DFT results

When the (11-20) facet of ordered Cd0.5Hg0.5Se0.5Te0.5 (R3m) (t_film = 8.9 Å) is calculated with HSEsol, the calculated smallest direct gap is 1.682 eV.

When the (100) facet of PbSi2C3 (Imm2) (t_film = 6.5 Å) is calculated with PBE, the calculated smallest direct gap is 0.580 eV.

When the (100) facet of Mg5Zn2O7 (C2/m) (t_film = 9.4 Å) is calculated with PBE, the calculated smallest direct gap is 2.776 eV.

We ran PBE0@PBE on the (001) facet of scheelite zirconium germanate (t_film = 7.9 Å) and found that its calculated smallest direct gap is 6.732 eV.

We ran PBE+D3(BJ) on a sheet of beta-GaS (P63/mmc) (1 layer) and found that its calculated smallest direct gap is 2.715 eV. Measurements on bulk GaS (P63/mmc) find a smallest direct gap of 2.92 eV (modulated reflectance at room temperature).

When the (100) facet of CsRb4Ca2As3 (I4/mmm) (t_film = 10.9 Å) is calculated with r²SCAN (remark: doubtful: the gap is so narrow that the bands may be crossed or inverted), the calculated smallest direct gap is 0.110 eV.

When the (111) surface of vacancy-ordered double perovskite Cs2TeCl6 (Fm-3m) (12.1 Å film) is calculated with r²SCAN, the calculated smallest direct gap is 3.090 eV.

We ran PW91 on the (11-20) facet of GeSi5 (P3m1) (3.9-Å-thick slab passivated with hydrogen) and found that its calculated smallest direct gap is 2.169 eV.

When the (11-20) surface of CdZnO2 (P3m1) (10.1 Å film) is calculated with PBEsol, the calculated smallest direct gap is 0.659 eV.

We ran PBE on the (10-11) facet of ilmenite-type sodium niobium oxide (t_film = 4.4 Å) and found that its calculated smallest direct gap is 3.893 eV. Measurements on bulk NaNbO3 (Pbcm) find a smallest direct gap of 4.45 eV (295 K, spectroscopic ellipsometry).

When the (110) facet of rutile zinc difluoride (P4_2/mnm) (t_film = 13.3 Å) is calculated with PBE, the calculated smallest direct gap is 3.062 eV. Measurements on bulk ZnF2 (P42/mnm) find a band gap of 7.0 eV.

We ran LDA on the (0001) facet of TiGe (P6_3/mmc) (t_film = 7.6 Å) (remark: doubtful: the gap is so narrow that the bands may be crossed or inverted) and found that its calculated smallest direct gap is 0.413 eV.

We ran PBE+D3(BJ) on a sheet of SiS2 (P42/nmc) (4 layers) and found that its calculated smallest direct gap is 1.965 eV.

When the (001) surface of FePtSi2 (P21) (4.7 Å film) is calculated with revPBE (remark: doubtful: the gap is so narrow that the bands may be crossed or inverted), the calculated smallest direct gap is 0.288 eV.

We ran r²SCAN on the (11-20) facet of ordered Mg0.25Zn0.75O (R3m) (t_film = 8.1 Å) and found that its calculated smallest direct gap is 2.006 eV. Measurements on Mg0.25Zn0.75O (alloy, P63mc) find a band gap of 3.83 eV (film, optical absorption).

When the (11-20) surface of Na2PtC2 (P-3m1) (6.8 Å film) is calculated with r²SCAN (remark: doubtful: the gap is so narrow that the bands may be crossed or inverted), the calculated smallest direct gap is 0.116 eV.